First-principles data

| Crystal | Space group | System | Method | Remark | Result | observed |
|---|---|---|---|---|---|---|
| Na₂CuCl₃ | I4/mmm, #139 | - | HSE | - | volume 21 Å³ per atom | - |
| C₂H₅O₃Re | P2₁/c, #14 | P = 6 GPa | B1WC | - | calculated smallest valence-to-conduction band gap at the same k-point 4.603 eV | - |
| Na₂HgSnS₂Te₂ | Fmm2, #42 | uniaxial strain ∥ [001]: +1.5% | r²SCAN | - | E(ε) − E(0) 0.492 meV/atom; uniaxial stress (tension positive) 0.330 GPa | - |
| Eu₂O₂S | P3̄m1, #164 | - | GGA-PBEsol | - | net spin moment 2.4 μ_B/atom | - |
| HfTiO4 | Pm | - | GGA-PBEsol | - | directional harmonic mean hole mass ⟨1/mh*⟩⁻¹ 1.258 m_0; G_Hill 96.37 GPa; isotropic Young's modulus in the Voigt–Reuss–Hill (VRH) scheme 254.4 GPa; Voigt-Reuss-Hill Poisson ratio ν_VRH 0.320; polycrystalline P-wave velocity 6.789 km/s | - |
| SiGe9 | I-4m2 | - | GFN1-xTB (tight binding) | - | volume 24 Å³ per atom | - |
| B₇NP₃As₃ | R3m, #160 | - | SevenNet-0 (machine-learned potential) | without LO-TO splitting | highest phonon wavenumber at q = 0 (without LO–TO splitting) 923 cm-1 | - |
| RbMnCl3 | P4/mbm | spins parallel | HSE | - | maximum local spin moment 4.591 μ_B | RbMnCl3 (phase not stated): ordered moment 3.9 μB (for Mn, 4.2 K, from (100)+(003)+(101) magnetic lines, neutron diffraction) |
| Mg₂Zr₂NiPdIn₂ | P4̄m2, #115 | - | r²SCAN | - | calculated band-gap energy 0.0 eV | - |
| Co₄Pt₅Ni | P2/m, #10 | - | EAM (force field) | - | bulk modulus 231 GPa | - |
| ScTaCoSi2 | C2/m | -1% biaxial strain in the (010) plane | GGA-PBEsol | - | electronic density of states near the Fermi level (within about 0.2 eV) 0.660 states/eV per atom; E(ε) − E(0) 2.708 meV/atom; average in-plane stress (tensile positive) -3.050 GPa | - |
| Mg2HgZnSeTe3 | Amm2 | - | GLLB-SC | - | directional harmonic mean hole mass ⟨1/mh*⟩⁻¹ 0.257 m_0 | - |
| UPtSn | P-62m | - | PET-OMat-S (machine-learned potential) | - | volume 22 Å³ per atom | UPtSn (F-43m): volume 24.14 Å³/atom (diffraction) |
| K₆ZnCdH₁₀ | I4̄2m, #121 | biaxial ε∥ = -2%, (001) plane | PET-OMat-S (machine-learned potential) | - | volume 18 Å³ per atom | - |
| TeO3 | P-421c | at 2 GPa | HSE06+D3(BJ) | - | calculated band-gap energy 1.8 eV | TeO3 (R-3c) at ambient pressure: band gap 3.1 eV (reanalysis of a published diffuse reflectance spectrum) |
| PdAu | Pm3̄m, #221 | - | LDA | - | volume 15 Å³ per atom | - |
| BaAgNiAl₅ | C2/m, #12 | - | optPBE-vdW | - | electronic density of states near the Fermi level (within about 0.4 eV) 0.327 states/eV per atom | - |
| Sn₄H₈N₂S₂ | C2/c, #15 | - | LDA | - | calculated smallest valence-to-conduction band gap at the same k-point 1.620 eV | - |
| monoclinic Cu2SiS3 | Cc | at 2.5 GPa | r²SCAN | - | volume 17 Å³ per atom | - |
| CuPbF₆ | P3̄, #147 | - | r²SCAN | doubtful: it includes the strain energy of another functional's geometry | formation energy from the elements -1.9 eV/atom | - |
| CuAl₂O₄ | Fd3̄m, #227 | uniaxial strain ∥ [111]: -1% | GGA-PBEsol | - | volume 9 Å³ per atom | unstrained CuAl2O4 (Fd-3m): volume 9.33 Å³/atom (diffraction) |
| CoPt3Al12 | P4/mmm | -2.25% biaxial strain in the (001) plane | GGA-PBEsol | - | electronic density of states near the Fermi level (within about 0.4 eV) 0.406 states/eV per atom; average in-plane stress (tensile positive) -6.802 GPa | - |
| Ru2PtPdNi4 | Pmm2 | - | optB88-vdW+SOC | - | electronic density of states near the Fermi level (within about 0.2 eV) 1.698 states/eV per atom | - |
| Mg₂GdAg | I4/mmm, #139 | P = 1.5 GPa | PBEsol+U+SOC | - | net spin moment 0.0 μ_B/atom | - |
| Sc₆GeTe₄S | C2/m, #12 | - | r2SCAN+rVV10 | - | volume 23 Å³ per atom | - |
| Sr₃Mg₂Ag₂Bi₄ | P3̄m1, #164 | - | LDA | doubtful: it includes the strain energy of another functional's geometry | formation energy from the elements -0.6 eV/atom | - |
| KNaBeGeCl₆ | R3, #146 | biaxial ε∥ = -1%, (0001) plane | HSE | - | volume 29 Å³ per atom | - |
| BaSrAg2Te2F2 | P4mm | - | r²SCAN | - | electron band mass 0.27 m_0 | - |
| ordered VSe₀.₂₅Te₁.₇₅ | P3m1, #156 | using the Mo₄SeTe₇ cell parameters | vdW-DF2 | - | net spin moment 0.3 μ_B/atom | - |
| Pt₂In | P6₃/mmc, #194 | - | r²SCAN | - | volume 17 Å³ per atom | - |
| C₆H₁₂O₂ | P1̄, #2 | - | r2SCAN+D3(BJ) | doubtful: the cell isn't fully relaxed | calculated smallest valence-to-conduction band gap at the same k-point 5.828 eV | - |
| ScIrCoGe | F4̄3m, #216 | - | r2SCAN+rVV10 | - | volume 14 Å³ per atom | - |